Simulation summary

MgWPt2 in P4/mmm, No. 123, silver on the magnesium site, 1/8 substitution by optB86b-vdW => density of electronic states g(E) within roughly 0.4 eV on either side of the Fermi level 0.495 states/eV per atom
CuInHfO4 in Pmc21, No. 26 by AM05 => density of electronic states g(E) within roughly 0.4 eV on either side of the Fermi level 0.217 states/eV per atom
Ag2SiTe3 in P21/c, No. 14, neutral silicon vacancy defect, vs. pure elements, 24 atoms/cell by HSE06 (remark: doubtful: it includes the strain energy of another functional's geometry) => formation energy E_f 1.71 eV
BaMnIrAs2 in I-4m2 by HSE06 (remark: not the ground state) => computed bandgap energy 0.00 eV
Sc6Se5S(010) surface in C2/m, No. 12, 17.1-Å-thick slab by HSE06 => work function φ 2.84 eV
BaZnGa in Pnma, neutral Ga-on-Zn antisite, 24-atom cell by HSE06 => density of electronic states g(E) within roughly 0.4 eV on either side of the Fermi level 0.538 states/eV per atom
Ta2O3 in R-3, No. 148 by HSE06 => computed bandgap energy 1.01 eV
ordered Hf0.5Zr0.5B2(11-20) surface in P6/mmm, No. 191, 9.4-Å-thick slab by WC (remark: doubtful: it includes the strain energy of another functional's geometry) => surface energy σ 3.86 J/m²
Y2Sn3Sb in I41/amd, No. 141 by LAK => density of electronic states g(E) within roughly 0.4 eV on either side of the Fermi level 0.345 states/eV per atom
Na2AgCl3 in I4/mmm, (110) surface, 11.1 Å film by N12-SX (remark: doubtful: it includes the strain energy of another functional's geometry) => surface energy σ 0.15 J/m²
BeCdSe2 in Pmc21, No. 26 by HSE06 => lattice constant a 3.898 Å, b 7.012 Å, c 6.541 Å, ρ 5.189 g cm⁻³, nearest-neighbor distance averaged over all atoms 2.344 Å, separation of the closest pair of atoms 2.224 Å
In5GaTeSe5 in Cm, sheet, 1 layer by PBEsol+D3(BJ) (remark: doubtful) => EA 4.39 eV
α-TiCl3 in R-3, No. 148 by r2SCAN+rVV10 => maximum atom-resolved spin moment 0.896 μ_B
Cu2ZnSiS3Se in Cm, No. 8 by GGA-PBEsol => formation enthalpy -0.54 eV per atom
Zr3Ge2SiN8 in Imm2, No. 44, neutral silicon interstitial, 28 atoms/cell by SCAN (remark: doubtful: the cells may differ in a second way, such as a distortion that only some of them made, so their differences needn't come from the stated change) => computed width of the largest electronic gap close to EF 0.965 eV, computed occupied-unoccupied gap 0.965 eV
YHBrI in P63mc, No. 186, sulfur on the bromine site, 1/8 substitution by r2SCAN+D3(BJ)-ATM (remark: doubtful: the moment doesn't fit the electron count, so bands are partly filled on this k-mesh) => M_tot per cell 0.863 μ_B, maximum atom-resolved spin moment 0.237 μ_B
RbCrCl3 in C2/c, No. 15 by GGA-PBEsol (remark: not the ground state) => maximum atom-resolved spin moment 3.467 μ_B
Mo3N2 in R-3m, No. 166, phosphorus on the nitrogen site, 1/14 substitution by r²SCAN => substitutional energy 1.80 eV
TaV3Fe4P4 in Pm, No. 6 by rSCAN (remark: doubtful: it includes the strain energy of another functional's geometry) => ΔH_mix relative to VFeP (Pnma) and TaFeP (Pnma) 4.565 meV atom⁻¹
Sr2CuO3 in Immm, No. 71 by MACE-MPA-0 (machine-learned potential) => cell volume per atom 14.9 Å³/atom [measured: volume 14.54 Å³/atom (diffraction)]
La2Pd3InSn4 in P-4m2, No. 115, neutral indium interstitial, 30 atoms/cell by HISS => density of electronic states g(E) within roughly 0.4 eV on either side of the Fermi level 0.321 states/eV per atom
CaCuSn(100) surface in P4/nmm, No. 129, 11.1-Å-thick slab by r²SCAN => work function φ 3.58 eV
Nb2W3Mo4(11-20) surface in P-3m1, No. 164, 4.5-Å-thick slab by HSEsol (remark: doubtful: it includes the strain energy of another functional's geometry) => surface energy σ 3.37 J/m²
Ba3YFe2O9 in P-3m1, No. 164 by r²SCAN => lattice constant a 5.715 Å, c 7.051 Å